Formula; Symmetry; System; Method; Result; experiment
Ba4PN; P2/m; -; DFT-r2SCAN; cell volume per atom 43 Å³ per atom; -
tantalum digermanide (TaGe2); P6_222, hexagonal; pressure: 15 GPa; HSE12s; computed energy band gap 0.0 eV; TaGe2 (C40, P6222) at ambient pressure: band gap = 0 eV (a metal, no gap)
Na2Mg2Si2O7; P-31m, trigonal; -; DFT-HSE06; computed E_g^dir 5.816 eV; -
Al5P4Sb; I-4m2; -; HISS; computed energy band gap 1.5 eV; -
MgZn3STe3; Amm2; -; PET-OMat-S (machine-learned potential); "G_VRH 17.90 GPa; VRH-averaged elastic modulus E 47.03 GPa; ν_VRH 0.314; longitudinal sound velocity v_l (polycrystalline) 3.765 km/s; polycrystalline transverse sound velocity 1.962 km/s; θ_D from the mean sound velocity 214.3 K"; -
TaNbWMo; F-43m; -; PET-OMat-S (machine-learned potential); "longitudinal sound velocity v_l (polycrystalline) 4.751 km/s; polycrystalline transverse sound velocity 2.106 km/s; θ_D from the mean sound velocity 275.2 K"; -
NaCl-type indium monoarsenide; -; -; DFT-PBEsol; cell volume per atom 23 Å³ per atom; InAs (F-43m): volume = 27.79 Å³/atom (diffraction)
stannite Cu2ZnSiTe4; -; +1.5% [110] uniaxial strain, lateral dimensions fixed; DFT-PBEsol; softest optical mode frequency at q = 0 (negative if unstable) 53.88 cm-1; -
Bi2Te2Se; C2/m, monoclinic; -; rVV10; cell volume per atom 34 Å³ per atom; -
delafossite silver aluminium oxide; R-3m, rhombohedral; +1.6% biaxial strain in (0001), no Poisson relaxation; DFT-HSE06; computed energy band gap 2.8 eV; unstrained AgAlO2 (R-3m): optical gap = 3.6 eV (powder, diffuse reflectance)
Fe2Co; P-3m1; -; DFT-r2SCAN; magnetic moment per atom 2.4 μB/atom; -
Ta4Mo; P-1, triclinic; -; v2-sregTM; density of states within about 0.4 eV of the Fermi energy 0.993 states/eV per atom; -